Computed values

Formula  Space group  Case  Theory  Result  experiment
ordered Hf₀.₅Zr₀.₅S₂  -  nanosheet, uniaxial ε = +1.2% along the shortest lattice translation  DFT (PBE)  IP 6.5 eV  -
tetragonal Ni₂CoIrSi₈  P4mm  -  optB88-vdW  calculated band gap E_g 0.0 eV  -
monoclinic NbWTaP₃  Cm  -  r2SCAN meta-GGA  mean density of states in a window of roughly ±0.2 eV centred on E_F 0.349 states/eV per atom  -
ZrTaNb2N4  P3m1  -1.2% biaxial strain in the (0001) plane  SevenNet-l3i5 (machine-learned potential)  energy relative to the unstrained structure 5.950 meV/atom; half-trace of the in-plane stress tensor (compression negative) -7.398 GPa  -
monoclinic NiCoGeSi  P2₁  -3% (010) biaxial strain  MACE-MPA-0 (machine-learned potential)  mean atomic volume 11 Å³ per atom  -
NbWS3Se  P3m1  +2% biaxial strain in the (0001) plane, other dimensions held  GFN1-xTB (tight binding)  mean density of states in a window of roughly ±0.2 eV centred on E_F 0.775 states/eV per atom; energy relative to the unstrained structure 7.673 meV/atom; half-trace of the in-plane stress tensor (compression negative) 3.331 GPa  -
Ge3Si3P4As2  -  sheet, +2% biaxial strain in its plane  DFT (PBEsol)  average nearest-neighbour interatomic distance 2.334 Å; vertical distance between the top and bottom atoms 4.900 Å; minimum first-shell distance around Si 2.271 Å; longest Si–neighbour distance in the first coordination sphere 2.438 Å  -
tetragonal FeMnSr₂O₆  P4/mmm  (100) in-plane biaxial strain of +1.6%, no out-of-plane cell relaxation  DFT (PBEsol)  magnetic moment per atom 0.7 μB per atom  -
cubic TiSrO₃  -  +2.4% (110) biaxial strain  PET-OMAD-S (machine-learned potential)  mean atomic volume 12 Å³ per atom  unstrained TiSrO3 (Pm-3m): volume = 11.85 Å³/atom (diffraction)
BaSrZr2O6  Amm2  -2.4% uniaxial strain along [001]  DFT-LDA  calculated band gap E_g 3.0 eV  -
chalcopyrite MgSiN₂  -  +1% axial strain in the [001] direction  HSE06@PBE  calculated band gap E_g 4.8 eV  unstrained MgSiN2 (wurtzite-type superstructure, orthorhombic, Pna21): band gap = 5.6 eV (powder, X-ray absorption and emission spectroscopy)
ScInSTe₂  -  nanosheet, biaxial in-plane strain ε = -1%  DFT-LDA  wavenumber of the lowest-lying optical phonon at the Brillouin zone centre (negative if imaginary) 27.65 cm⁻¹  -